Crystal; Symmetry; Case; Functional; Remark; Result; measured
CsLiSO₄; F4̄3m, cubic; -; MACE-MPA-0 (machine-learned potential); without LO-TO splitting; highest zone-center phonon frequency 1066 cm⁻¹; -
Ti₂WNi; Fm3̄m, cubic; -; HSE06; -; bulk modulus 188 GPa; -
Zr₃N₄; R3̄m, rhombohedral; -; AM05; -; volume 12.0 Å³ per atom; Zr3N4 (I-43d): volume 10.94 Å³/atom (diffraction)
WSi₅C₆; P3m1, trigonal; -; HSE06; -; density of states within about 0.4 eV of the Fermi level 0.124 states/eV per atom; -
ordered Rb₀.₅K₀.₅F; R3̄m, rhombohedral; -; HSE06; -; theoretical smallest direct gap 7.822 eV; -
In3AlP3As; Cm; on the lattice of In3AlP3Sb; HISS; -; theoretical band gap 1.68 eV; -
Y₂Rh₃Ge; R3̄m, rhombohedral; -; HSE06; -; theoretical band gap 0.00 eV; -
YScCu; P4/nmm, tetragonal; -; r²SCAN+D3(BJ); -; density of states within about 0.2 eV of the Fermi level 1.163 states/eV per atom; -
Ga₄Al₃N₇; R3m, rhombohedral; -; r2SCAN; -; "elastic constant C13 77.05 GPa; elastic constant C33 623.1 GPa; elastic constant C44 158.1 GPa; Poisson's ratio (Hill average) 0.210; longitudinal speed of sound in a polycrystal 9.109 km/s; transverse speed of sound in a polycrystal 5.521 km/s"; -
TiIrRhAl; I4̄m2, tetragonal; -; HSE12; -; lowest optical phonon at the zone centre (negative if imaginary) 146.7 cm⁻¹; -
BaCdOPo; P6₃mc, hexagonal; -; vdW-DF2; -; "hole mass (harmonic mean over directions) 0.176 m_e; shear modulus (Hill average) 15.63 GPa; Young's modulus (Hill average) 40.94 GPa; elastic constant C11 62.87 GPa; elastic constant C12 32.81 GPa"; -
RhPtAl2; P4/mmm; -; HSE06; -; "transverse speed of sound in a polycrystal 3.082 km/s; elastic Debye temperature 427.9 K"; -
rhombohedral double perovskite Ba₂BiSbO₆; -; (0001)-plane biaxial strain: +2%; r2SCAN; -; "energy relative to the unstrained cell 8.762 meV/atom; mean in-plane stress, positive in tension 4.405 GPa"; -
ordered Ba₀.₅Sr₀.₅IrGe₃; Amm2, orthorhombic; -; PET-OMAD-S (machine-learned potential); -; bulk modulus 88 GPa; -
Ta₂VSi₂Ge; Cmmm, orthorhombic; -; r2SCAN; -; lowest optical phonon at the zone centre (negative if imaginary) -97.23 cm⁻¹; -
HfPdAgAl; F4̄3m, cubic; -; LDA; -; lowest optical phonon at the zone centre (negative if imaginary) 101.4 cm⁻¹; -
wurtzite ZnSe; -; (101̄0)-plane biaxial strain: -4.5%; r2SCAN; -; "energy relative to the unstrained cell 35.52 meV/atom; mean in-plane stress, positive in tension -5.688 GPa"; -
Cu2CdGeS2Se2; Fmm2; -; CAM-B3LYP; without LO-TO splitting; highest zone-center phonon frequency 367 cm⁻¹; -
HgPtCl₆; C2/m, monoclinic; -; r2SCAN; -; mean electron effective mass 2.07 electron masses; -
MnTa₂O₆; C2/m, monoclinic; lattice parameters set to MnV₂O₆ values; PBEsol; without LO-TO splitting; highest zone-center phonon frequency 908 cm⁻¹; -
alpha-PbO; P4/nmm; +1.5% uniaxial strain along [001]; DD-PBE0; -; theoretical smallest direct gap 3.249 eV; unstrained PbO (P4/nmm): smallest direct gap 2.84 eV (300 K, optical absorption)
ordered AlAs₀.₄Sb₀.₆; I4̄m2, tetragonal; lattice parameters set to Ga₅As₂Sb₃ values; r2SCAN; -; "mean distance to the nearest neighbour 2.564 Å; mean distance from the Al site to its 4 nearest neighbours 2.578 Å"; -
TaNbBi2; Pmm2; -1% biaxial strain in the (010) plane; PBEsol; -; volume 22.2 Å³ per atom; -
IrRu; R-3m; -; PBEsol; -; "resistivity times mean free path, ρλ (in the basal plane) 3.864 10⁻¹⁶ Ω m²; resistivity times mean free path, ρλ (along c) 4.349 10⁻¹⁶ Ω m²"; -